Computed values

According to vdW-DF2, Sc7InO12 (Pm) has an electron band mass of 1.69 m₀.
According to MS2, CaAgZnSi2 (I-4m2) (+3% biaxial strain in the (001) plane, other dimensions held) has an electronic DOS in a window of about ±0.2 eV centered on the Fermi energy of 0.214 states/eV per atom.
At the DFT-LDA level, D019 MoIr3 shows a V/N of 14.0 A^3/atom. When it is measured, the volume is 14.29 Å³/atom (diffraction).
At the DFT (PBEsol) level, Ti6InSn (P-6m2) shows an electronic DOS in a window of about ±0.2 eV centered on the Fermi energy of 0.909 states/eV per atom, an isotropic shear modulus μ (Hill approximation) of 32.64 GPa, a VRH-averaged elastic modulus E of 89.92 GPa, a second-order elastic constant C11 of 164.3 GPa, a second-order elastic constant C12 of 121.0 GPa and a second-order elastic constant C13 of 74.35 GPa.
At the rev-vdW-DF2 level, Hf2PdAl3 (R-3m) (remark: without LO-TO splitting) shows a highest optical phonon frequency at Γ of 463 cm⁻¹.
At the AM05 level, In2B3P2Sb3 (Imm2) shows a V/N of 21.1 A^3/atom.
At the r2SCAN meta-GGA level, Cs2TaSBr5 (I4mm) shows a frequency of the lowest Γ-point optical mode (negative values denote imaginary frequencies) of 32.18 cm⁻¹, a mean high-frequency relative permittivity of 3.389, an orientationally averaged refractive index in the long-wavelength limit of 1.841 and a birefringence (n_e − n_o) of 0.006.
At the HSE06 hybrid DFT level, NaInSTe (Cc) shows an electron band mass of 0.25 m₀.
According to r2SCAN meta-GGA, Cu2HgSiSe4 (I-42m) has a V/N of 22.5 A^3/atom.
According to GFN1-xTB (tight binding), NiAs-type AlAs (P6_3/mmc) (+2% uniaxial strain along [0001]) (remark: doubtful: it relaxed to a cell whose proportions differ from the given one's by over 8%; without LO-TO splitting) has a highest optical phonon frequency at Γ of 276 cm⁻¹. As measured, unstrained AlAs (zinc blende, F-43m) has a highest zone-centre phonon of 363 cm⁻¹ (Raman).
At the DFT (PBEsol) level, B2Ga2Al3Sb7 (R3m) shows a frequency of the lowest Γ-point optical mode (negative values denote imaginary frequencies) of 27.72 cm⁻¹.
At the SCAN+rVV10 level, FeS (P6_3/mmc) shows a V/N of 12.4 A^3/atom. Measurements on FeS (P-62c) find a volume of 15.10 Å³/atom (diffraction).
According to HSE06 hybrid DFT, ScTiPt4Al2 (P4/mmm) has a frequency of the lowest Γ-point optical mode (negative values denote imaginary frequencies) of -44.36 cm⁻¹.
According to DFT (PBEsol), TiCuAl3 (P3m1) has a V/N of 16.2 A^3/atom.
At the AM05+SOC level, FrScS2 (P6_3/mmc) shows a harmonic average of the effective mass of holes over crystal directions of 0.490 m₀.
At the TM level, PbNb2O6 (C2/m) (remark: doubtful: it includes the strain energy of another functional's geometry) shows a formation energy per atom of -2.43 eV per atom.
According to HSE06 hybrid DFT, ordered Sn0.5Ge0.5O2 (P2_1/c) has a mean Sn–neighbor distance (6 nearest neighbors) of 2.081 Å and a mean Ge–neighbor distance (6 nearest neighbors) of 1.917 Å.
At the HSE06 hybrid DFT level, In2Al3P4Sb (R3m) (+2% biaxial strain in the (11-20) plane) (remark: without LO-TO splitting) shows a highest optical phonon frequency at Γ of 435 cm⁻¹.
According to PET-OMat-S (machine-learned potential), VMo3N4 (P-6m2) (remark: without LO-TO splitting) has a highest optical phonon frequency at Γ of 635 cm⁻¹.
At the PET-OMat-S (machine-learned potential) level, Sr2YScAg4Zn2 (C222) shows a formation energy per atom of -0.23 eV per atom.
At the DFT (PBEsol) level, ordered MgSe0.4Te0.6 (I-4m2) shows a frequency of the lowest Γ-point optical mode (negative values denote imaginary frequencies) of 37.79 cm⁻¹, a mean high-frequency relative permittivity of 5.362, an orientationally averaged refractive index in the long-wavelength limit of 2.316 and a birefringence (n_e − n_o) of 0.004.
At the rigid-ion Morse (force field) level, Al4GeSnO10 (Amm2) (remark: without LO-TO splitting) shows a highest optical phonon frequency at Γ of 951 cm⁻¹.
At the DFT (PBEsol) level, TiNbTaN3 (Cm) shows a density ρ of 9.802 g/cc, an average nearest-neighbor distance ⟨d_NN⟩ of 2.172 Å, an a-axis length of 7.539 Å, a cell parameter along the b axis of 2.913 Å, a c-axis lattice parameter of 5.759 Å and a lattice parameter β (conventional cell) of 103.0 °.
At the r2SCAN+D3(BJ) level, Al4HfTiO10 (Amm2) shows a formation energy per atom of -3.37 eV per atom.
According to r2SCAN meta-GGA, Sc2Co3PtAg2 (Fmmm) has a V/N of 15.1 A^3/atom.
According to SCAN, ScAs3S6 (R3m) (on the lattice of ScAs3Se6) has a calculated band gap of 0.68 eV.
At the DFT (PBEsol) level, YNiSiN (P4/nmm) (remark: without LO-TO splitting) shows a highest optical phonon frequency at Γ of 823 cm⁻¹.
At the DFT (PBEsol) level, Ni3Ge (P6_3/mmc) (+2.4% uniaxial strain along [1-100], other dimensions held) shows a frequency of the lowest Γ-point optical mode (negative values denote imaginary frequencies) of 30.91 cm⁻¹.
At the PET-OMAD-S (machine-learned potential) level, ordered AlP0.6Sb0.4 (R3m) shows an isotropic shear modulus μ (Hill approximation) of 32.09 GPa, a VRH-averaged elastic modulus E of 83.02 GPa, a second-order elastic constant C11 of 110.5 GPa, a second-order elastic constant C12 of 46.11 GPa, a second-order elastic constant C13 of 39.36 GPa and a second-order elastic constant C33 of 133.0 GPa.
At the r2SCAN+rVV10 level, Cs3Bi3Te2SSe3 (Cm) (remark: doubtful) shows a harmonic average of the effective mass of holes over crystal directions of 0.770 m₀.
According to r2SCAN meta-GGA, PtRh (R-3m) has an electronic DOS in a window of about ±0.4 eV centered on the Fermi energy of 1.509 states/eV per atom and a largest normal-mode wavenumber at the simulation cell's Brillouin-zone center of 225.6 cm⁻¹.
According to LDA (VWN), Ca2CuO3 (Immm) (-3% uniaxial strain along [100]) has an electronic DOS in a window of about ±0.2 eV centered on the Fermi energy of 0.119 states/eV per atom.